First-principles data

When GeSSe (P3̄m1, No. 164) is calculated with DFT (LDA), the volume is 20.1 Å³/atom.
We ran DFT (r2SCAN) on In6Se7 (P21/m) and found that its theoretical smallest direct gap is 0.175 eV. In the lab, it shows a smallest direct gap of 0.81 eV (20 K, microthermoreflectance).
When ordered Ge₁.₅Sn₁.₅N₄ (Pm, No. 6) is calculated with PET-OMat-S+D3(BJ) (machine-learned potential), the volume is 14.1 Å³/atom.
We ran DFT-PBEsol on vanadium sesquioxide (R3̄m, No. 166) (at 8 GPa) and found that its lattice constant a is 6.048 Å, its lattice constant c is 6.996 Å, its density is 3.370 g/cm³, its mean distance to the nearest neighbour is 1.747 Å, its shortest distance from V to its first shell of neighbours is 1.747 Å and its longest distance from V to its first shell of neighbours is 1.747 Å. Measurements on V2O3 (R-3c) at ambient pressure find a density of 4.87 g/cm³ (293 K).
When MgAl₂ZrO₆ (P4/mmm, No. 123) is calculated with SCAN (remark: doubtful), the mean electron mass is 0.71 m_e.
When Ba₂ZrSnO₆ (P4/mmm, No. 123) (+0.5% uniaxial strain along [100]) is calculated with DFT-PBEsol, the volume is 14.4 Å³/atom.
We ran r2SCAN+rVV10 on SnReSe₄ (P2/m, No. 10) (at 0.5 GPa) and found that its net moment is 0.11 μB/atom.
We ran optB88-vdW on Fe₃Ni₃Se₈ (C2/m, No. 12) (remark: doubtful: it includes the strain energy of another functional's geometry) and found that its energy of formation is -0.08 eV/atom.
We ran DFT-PBE on Na2OsO4 (P-62m) (-3.6% biaxial strain in the (0001) plane, other dimensions held) (remark: doubtful: the gap is so narrow that the bands may be inverted) and found that its mean electron mass is 8.18 m_e.
We ran DFT-PBEsol on a nanosheet of indium(III) telluride (+1% biaxial strain in its plane) (remark: doubtful) and found that its energy relative to the unstrained cell is 1.330 meV/atom.
When Hf2SnGeO8 (Immm) is calculated with DFT-PBE, the volume is 12.0 Å³/atom.
We ran DFT-PBEsol on Ba2TiSnO6 (Pmm2) and found that its longest distance from Sn to its first shell of neighbours is 2.086 Å.